DFT results

* Hf<sub>3</sub>OTi<sub>3</sub> (Cm): PBE formation energy -0.8 eV per atom
* CuSO4 (Cmcm): MACE-MPA-0 (machine-learned potential) formation energy -1.2 eV per atom [measured: CuSO4 (chalcocyanite, Pnma): formation enthalpy = -184.36 kcal/mol]
* TaRuO4 (Pmmm): LAK (remark: doubtful: it includes the strain energy of another functional's geometry) formation energy -2.2 eV per atom
* BaN<sub>8</sub>Si<sub>4</sub>Sr<sub>3</sub> (Cm): revPBE+D3(BJ) (remark: doubtful: it includes the strain energy of another functional's geometry) formation energy -1.3 eV per atom
* Fe<sub>8</sub>Mo<sub>2</sub>TiW (P3m1): r2SCAN (remark: doubtful: it includes the strain energy of another functional's geometry) formation energy 0.4 eV per atom
* Pt<sub>2</sub>Se<sub>3</sub>Te (P3m1), sheet, 1 layer: PBE+D3(BJ) formation energy -0.3 eV per atom
* Mg<sub>2</sub>SeTe (Pmn2<sub>1</sub>): WC (remark: doubtful: it includes the strain energy of another functional's geometry) formation energy -1.0 eV per atom
* cubic strontium disilicide: revTPSS formation energy -0.4 eV per atom [measured: SrSi2 (I41/amd): formation enthalpy = -120.9 kJ/mol (298 K, Knudsen effusion mass spectrometry and weight loss)]
* Hf2S (P63/mmc): PBE formation energy -1.0 eV per atom
* As<sub>5</sub>Ga<sub>3</sub>In<sub>2</sub> (C2): LDA formation energy -0.3 eV per atom
* zirconium ditelluride (P-3m1): PET-MAD-S 1.6 (machine-learned potential) (remark: doubtful: it includes the strain energy of another functional's geometry) formation energy -1.0 eV per atom [measured: formation enthalpy = -294.1 kJ/mol (powder, 298.15 K, fluorine combustion calorimetry)]
* Cd<sub>2</sub>Mg<sub>2</sub>SeTe<sub>3</sub> (Cm): PET-OMAD-S (machine-learned potential) formation energy -0.7 eV per atom
* B20 CoSi (P213): MACE-MPA-0+D3(BJ) (machine-learned potential) formation energy -0.8 eV per atom [measured: formation enthalpy = -24 kcal/mol (FeSi type)]
* Ge2SiP3 (Cm), sheet, 1 layer: PBE+D3(BJ) formation energy 0.0 eV per atom
* BiSbSeTe2 (Pm), sheet, 1 layer: PBE+D3(BJ) formation energy -0.1 eV per atom
* BiSb3Te6, sheet: PET-OMat-S+D3(BJ) (machine-learned potential) formation energy -0.1 eV per atom